Calculated properties

ZnBeGeSiAs₄ in I4̄
functional: r2SCAN
volume: 20.7 Å³/atom

Cd₅Mg₂STe₆ in R3m, (0001) biaxial strain, ε = +2.4%
functional: B3LYP+SOC
calculated smallest direct gap: 1.125 eV
energy relative to the unstrained cell: 8.341 meV/atom
mean in-plane stress, positive in tension: 1.551 GPa

NbCu₃Se₃Te in R3m
functional: AM05+U
mean electron effective mass: 0.98 m_e

CuYIn in P63/mmc
functional: PET-OMAD-S (machine-learned potential)
lowest optical phonon at the zone centre (negative if imaginary): -46.09 cm⁻¹

HfNiBi in F-43m, +1.5% biaxial strain in the (110) plane
functional: PBEsol
lowest optical phonon at the zone centre (negative if imaginary): 126.3 cm⁻¹

zinc-blende beryllium selenide, (111) biaxial strain, ε = +2.4%
functional: GFN1-xTB (tight binding)
energy relative to the unstrained cell: 13.04 meV/atom
mean in-plane stress, positive in tension: 4.883 GPa

KLiZrF6 in P312
functional: PBEsol
formation energy: -3.41 eV/atom

AZTS in I4̄2m
functional: PET-OMat-S (machine-learned potential)
volume: 23.5 Å³/atom

MoWSi in Pmmn
functional: r2SCAN
formation energy: -0.20 eV/atom

LuScIn4S8 in C2/m
functional: SG4
density of states within about 0.4 eV of the Fermi level: 0.382 states/eV per atom

Y₂CaSbN in P4/mmm
functional: HSE06
remark: doubtful: it includes the strain energy of another functional's geometry
formation energy: -1.10 eV/atom

Ir2Co4AlGa5 in I4/mmm
functional: HSE12s
calculated band gap: 0.00 eV

LiAlS2 in P-3m1
functional: PET-OMAD-S (machine-learned potential)
remark: without LO-TO splitting
highest zone-center phonon frequency: 489 cm-1

Rb4CsH5 in R-3m
functional: PBEsol
shear modulus (Hill average): 8.71 GPa
Young's modulus (Hill average): 20.98 GPa
elastic constant C11: 22.67 GPa
elastic constant C12: 5.66 GPa
elastic constant C13: 7.12 GPa

herzenbergite (stannous sulfide), (100) biaxial strain, ε = -2%
functional: LDA
volume: 22.4 Å³/atom
observed: unstrained SnS (Pnma): volume = 24.19 Å³/atom (diffraction)

Rh₂IrTi₃ in P4/mmm
functional: PET-OMat-S (machine-learned potential)
remark: without LO-TO splitting
highest zone-center phonon frequency: 275 cm-1

ordered In₀.₅Al₁.₅PBi in Cmm2
functional: LDA
remark: doubtful: it includes the strain energy of another functional's geometry
formation energy: -0.12 eV/atom

ordered Sc₂Hf₀.₅Ti₀.₅In₃ in I4/mmm, (001) biaxial strain, ε = +2.25%
functional: HSE06
net magnetic moment: 0.06 μB/atom

HfCdNa₂Se₂Te₂ in Fmm2
functional: DD-PBE0
calculated band gap: 2.08 eV

aluminium diboride in P6/mmm
functional: r2SCAN+D3(BJ)
volume: 8.3 Å³/atom

HgZn7S6Te2 in P3m1
functional: PET-OMat-S+D3(BJ) (machine-learned potential)
remark: without LO-TO splitting
highest zone-center phonon frequency: 337 cm-1

ordered In₀.₇₅Al₀.₂₅Sb₀.₅As₀.₅ in Pmm2
functional: HSE06
density: 5.269 g/cm³
mean distance to the nearest neighbour: 2.625 Å
lattice constant a: 4.410 Å
lattice constant b: 8.783 Å
lattice constant c: 6.223 Å
mean distance from As to its 4 nearest neighbours: 2.636 Å

PbCsSe₃ in P1̄
functional: r2SCAN
remark: doubtful
mean electronic relative permittivity: 7.479
long-wavelength refractive index (mean over directions): 2.735

Ni₅Sb in Cmmm
functional: r2SCAN+rVV10
density of states within about 0.2 eV of the Fermi level: 1.203 states/eV per atom